First-principles data

Task: estimate the r2SCAN+D3(BJ) result for HI [Cmc21] (at 1 GPa).
Answer: volume per atom 25.3 Å³/atom
When HI (C2/c) at ambient pressure is measured, the volume is 28.91 Å³/atom (diffraction).

Q: What does rev-vdW-DF2 give for the lithium lead bromide Li2PbBr4 [C2/m]?
A: The volume per atom is 29.4 Å³/atom.

Q: What does PBEsol+D3(BJ) give for the barium indium phosphide BaInP [P3m1]?
A: The volume per atom is 28.8 Å³/atom.

Q: What does PET-OMAD-S (machine-learned potential) give for Ag2ZnGeS4 [I-42m]?
A: The volume per atom is 20.9 Å³/atom.

Q: What does PBEsol give for the titanium copper silicide TiCu2Si [P4/mmm]?
A: The volume per atom is 12.8 Å³/atom.

Task: estimate the PBEsol result for rock-salt titanium monocarbide [Fm-3m] (uniaxially strained by +0.75% along [001]).
Answer: volume per atom 9.9 Å³/atom
Measurements on unstrained TiC (Fm-3m) find a volume of 10.13 Å³/atom (diffraction).

Task: estimate the r2SCAN+SOC result for the rubidium sodium zinc fluoride RbNaZnF6 [P312].
Answer: volume per atom 17.5 Å³/atom

Q: What does r²SCAN give for the magnesium zirconium oxide Mg2ZrO4 [C2/m]?
A: The volume per atom is 12.9 Å³/atom.

Task: estimate the r2SCAN+D3(BJ)-ATM result for ZrSn2S3Se3 [P3m1] (+0.5% isotropic strain within the (0001) plane).
Answer: volume per atom 25.0 Å³/atom

Q: What does PBEsol give for C54 TiSi2 [Fddd] (+1.6% biaxial strain in the (100) plane)?
A: The volume per atom is 14.2 Å³/atom.
Experimentally, unstrained TiSi2 (Fddd) has a volume of 14.14 Å³/atom (diffraction).

Q: What does HISS give for the zirconium titanium aluminum silicide Zr3Ti3Al2Si [P-62m]?
A: The volume per atom is 18.4 Å³/atom.

Q: What does LDA+U give for intermetallic YMnCo4 [F-43m]?
A: The volume per atom is 12.6 Å³/atom.

Q: What does r²SCAN give for Ag2BiGaO4 [P-3m1]?
A: The volume per atom is 14.7 Å³/atom.

Task: estimate the SevenNet-l3i5+D3(BJ) (machine-learned potential) result for the lanthanum scandium indium oxide LaScIn2O6 [R-3] (uniaxially strained by +0.8% along [11-20]).
Answer: volume per atom 15.2 Å³/atom

Q: What does HSE06 give for Zn4SnS5 [I4/mmm]?
A: The volume per atom is 18.0 Å³/atom.

Task: estimate the rVV10 result for titania [P-3m1].
Answer: volume per atom 11.8 Å³/atom
As measured, TiO2 (P42/mnm) has a volume of 10.39 Å³/atom (300 K, diffraction).

Q: What does LDA give for NaO2Cl [C2/c]?
A: The volume per atom is 13.7 Å³/atom.

Task: estimate the PET-OMat-S (machine-learned potential) result for the gallium aluminum nitride GaAl2N3 [I-4m2] (uniaxially strained by +2.4% along [100]).
Answer: volume per atom 11.1 Å³/atom

Task: estimate the r²SCAN result for ordered HgS0.25Te0.75 [P3m1].
Answer: volume per atom 33.1 Å³/atom

Q: What does HSE06 give for intermetallic Ba2CaAu [Amm2]?
A: The volume per atom is 46.0 Å³/atom.

Q: What does PBEsol give for La2Ni3Ge [P-6m2]?
A: The volume per atom is 19.4 Å³/atom.

Task: estimate the LDA result for the cadmium tin sulfide CdSnS3 [R-3].
Answer: volume per atom 21.4 Å³/atom

Task: estimate the LDA result for r-BN [R3m] (at 1.5 GPa).
Answer: volume per atom 8.3 Å³/atom
Measurements on BN (F-43m) at ambient pressure find a volume of 5.91 Å³/atom (diffraction).

Task: estimate the PBEsol result for cadmium(II) oxide [I4/m].
Answer: volume per atom 19.1 Å³/atom
Measurements on CdO (Fm-3m) find a volume of 12.94 Å³/atom (diffraction).